First-principles data

Within LDA, Ge5Si [P-3m1] (-3% biaxial strain in the (0001) plane) (remark: without LO-TO splitting) is found to have a highest Γ-point phonon frequency of 413 1/cm. cubic strontium titanate was studied in PBEsol (remark: without LO-TO splitting), where its highest Γ-point phonon frequency equals 535 1/cm. Experimentally, it has a highest zone-centre phonon of 546.1 cm⁻¹ (cubic perovskite, single crystal, 300 K, FTIR reflectivity). ordered Mg₀.₅Hg₀.₅I₂ [P4̄m2, tetragonal] was studied in RPBE+D3 (remark: without LO-TO splitting), where its highest Γ-point phonon frequency equals 297 1/cm. Within PET-MAD-S 1.6 (machine-learned potential), RbPb₂PBr₂ [P6̄m2, hexagonal] (+2% biaxial strain in the (0001) plane) (remark: without LO-TO splitting) is found to have a highest Γ-point phonon frequency of 218 1/cm.